Simulation summary

orthorhombic Hg<sub>3</sub>CdRh<sub>2</sub> (#65), under uniaxial strain of +3% in the [010] direction by r2SCAN -> V/N 18.1 Å³/atom
α-tin monoselenide, +1.6% [100] uniaxial strain, lateral dimensions fixed by LDA (remark: without LO-TO splitting) -> highest optical phonon frequency at Γ 180 cm-1
GaSeI (P21/m) by PBEsol+D3(BJ) (remark: doubtful: it relaxed to a cell whose proportions differ from the given one's by over 8%) -> ΔE<sub>f</sub> -0.68 eV atom⁻¹
tetragonal Mo<sub>2</sub>ZrN (#129), in the ZrNb<sub>2</sub>N lattice by MS-B86bl -> DOS near E<sub>F</sub> (about ±0.2 eV) 0.607 states/eV per atom
Fr2AgGaF6 (Fm-3m), +1.5% biaxial strain in the (111) plane by r2SCAN -> E(ε) − E(0) 1.790 meV per atom, mean in-plane normal stress in the tension-positive convention 1.069 GPa
RhCd2 (P4/mmm) by MACE-MPA-0 (machine-learned potential) -> ΔE<sub>f</sub> -0.16 eV atom⁻¹
monoclinic HfAg<sub>3</sub>F<sub>7</sub> (#8) by PBEsol -> effective mass of electrons 0.66 m_0
rhombohedral Ca<sub>2</sub>BN<sub>2</sub>Br (#166) by PBE0 -> calculated E<sub>g</sub> (direct) 5.168 eV
beta-silicon nitride (#176), shear strain of +1.12% between the [0001] and [11-20] directions by HSE06+BSE -> refractive index at λ = 589 nm from the Bethe–Salpeter equation 2.145 [expt.: unstrained Si3N4 (β, P63/m): refractive index = 2.05 (at 589 nm, in the basal plane)]
ZrNi2Si2 (I4/mmm) by HSE06 -> V/N 13.5 Å³/atom [expt.: volume = 13.61 Å³/atom (diffraction)]
scheelite-type BaWO4 (I41/a), +2.4% shear strain between [110] and [001] by PBEsol (remark: without LO-TO splitting) -> highest optical phonon frequency at Γ 920 cm-1 [expt.: unstrained BaWO4 (scheelite, I41/a): highest zone-centre phonon = 926 cm⁻¹ (single crystal, 300 K, Raman scattering)]
SrIrGe2 (R-3m) by HSE06 -> calculated band gap 0.00 eV
cubic PbS<sub>2</sub> (lead(IV) sulfide) (#227) by HSE06 -> calculated E<sub>g</sub> (direct) 1.219 eV
Li3NbSe2Te2 (Cmm2) by GAM -> V/N 35.4 Å³/atom
triclinic Ga<sub>3</sub>AlCaO<sub>7</sub> (#1) by HSE06 -> lattice parameter along the a axis 5.580 angstrom, b 7.941 angstrom, c-axis length 7.959 angstrom, crystallographic density D<sub>x</sub> 4.039 g cm⁻³, mean nearest-neighbour (NN) spacing 1.835 angstrom, shortest O–X distance (X in the first shell) 1.729 angstrom
tetragonal Al<sub>7</sub>AgLa<sub>2</sub> (#99) by PET-OMAD-S (machine-learned potential) -> V/N 20.5 Å³/atom
NaSr2O6I (R-3) by SevenNet-l3i5+D3(BJ) (machine-learned potential) -> ΔE<sub>f</sub> -1.97 eV atom⁻¹
V3O4 (I4/mmm) by r2SCAN (remark: doubtful) -> DOS near E<sub>F</sub> (about ±0.2 eV) 0.573 states/eV per atom, spin polarisation in the vicinity of the Fermi level 63.59 %, maximum site-projected spin moment 1.703 Bohr magnetons
tetragonal Pb<sub>4</sub>S<sub>2</sub>SeTe (#99), under uniaxial strain of +4.5% in the [100] direction by HISS+SOC -> calculated band gap 0.00 eV
Pt3Si (Pm-3m) by PBEsol+SOC -> DOS near E<sub>F</sub> (about ±0.2 eV) 0.393 states/eV per atom, mean Fermi speed 2.510 10⁵ m/s
Cd2Zn4TeSSe4 (P1, #1) by LDA -> reciprocal of the direction-averaged inverse hole effective mass 0.193 m_0, energy relative to the composition-weighted average of CdZn<sub>2</sub>SSe<sub>2</sub> and CdZn<sub>2</sub>TeSe<sub>2</sub> in their Cm forms 6.849 meV per atom
orthorhombic PtPd<sub>2</sub>MnO<sub>6</sub> (#65), +1.5% equibiaxial strain in (001) by TASK -> DOS near E<sub>F</sub> (about ±0.2 eV) 0.328 states/eV per atom, spin polarisation in the vicinity of the Fermi level -20.05 %, maximum site-projected spin moment 4.370 Bohr magnetons
orthorhombic SrBa<sub>2</sub>O<sub>3</sub> (#63) by r2SCAN -> V/N 19.3 Å³/atom
cubic InLa<sub>2</sub>Si (#225), in the La<sub>2</sub>InGa lattice by rMS-RPBEl -> DOS near E<sub>F</sub> (about ±0.2 eV) 0.831 states/eV per atom, mean Fermi speed 4.042 10⁵ m/s